Computed values

| compound | symmetry | experiment | functional | volume per atom [Å3/atom] |
|---|---|---|---|---|
| MgPtZn intermetallic | Amm2, #38 | - | DFT-PBEsol | 15 |
| Al4GaP4As | Imm2, #44 | - | DFT-PBEsol | 21 |
| TaNb7Pt4 | I4mm | - | r2SCAN+SOC | 17 |
| strontium vanadium oxide (SrV2O6) | C2/m, #12 | SrV2O6 (Pnma): volume 12.49 Å³/atom (diffraction) | DFT-r2SCAN | 13 |